DFT results

Compound	Symmetry	System	Functional	Remark	Result	lab value
orthorhombic germanium(IV) sulfide	Ibam	-	PET-OMAD-S+D3(BJ) (machine-learned potential)	doubtful: it relaxed to a cell whose proportions differ from the given one's by over 8%	volume 23 Å³ per atom	GeS2 (I-42d): volume = 22.88 Å³/atom (diffraction)
Fe3PdC	Pm-3m	-	HSE12	-	magnetic moment 2.0 μB per atom	-
orthorhombic InZn2CuSr	Imm2	on the lattice of SrAgZn2In	AM05	-	theoretical band gap 0.0 eV	-
V3ZrS5Te3	P3m1	-	r2SCAN+D3(BJ)	-	density of states within about 0.4 eV of the Fermi level 0.603 states/eV per atom; spin polarisation near the Fermi level 69.75 %; largest spin moment on one atom 1.385 μB	-
orthorhombic Sc2YLaSb2	Imma	-	BEEF-vdW	-	formation energy -0.8 eV per atom	-
monoclinic VNbSc2O7	Cm	-	r2SCAN meta-GGA	-	volume 13 Å³ per atom	-
rhombohedral KNbO3	R3m	+2% biaxial strain in the (0001) plane, other dimensions held	DFT (PBEsol)	-	lowest optical phonon at the zone centre (negative if imaginary) 156.9 cm⁻¹; mean electronic relative permittivity 5.206; long-wavelength refractive index (mean over directions) 2.282; birefringence (extraordinary less ordinary index) -0.140	unstrained KNbO3 (Amm2): electronic permittivity = 4.69, refractive index = 2.23, size of the birefringence = 0.1478 (single crystal)
rhombohedral GaIr3Sc2	R-3m	on the lattice of Y2Ir3Ga	DFT (PBEsol)	-	density of states within about 0.2 eV of the Fermi level 0.710 states/eV per atom; Drude plasma energy (mean over directions) 3.816 eV; Drude plasma energy (in the basal plane) 2.968 eV; Drude plasma energy (along c) 5.106 eV; resistivity times mean free path, ρλ (mean over directions) 13.58 10⁻¹⁶ Ω m²; resistivity times mean free path, ρλ (in the basal plane) 19.24 10⁻¹⁶ Ω m²	-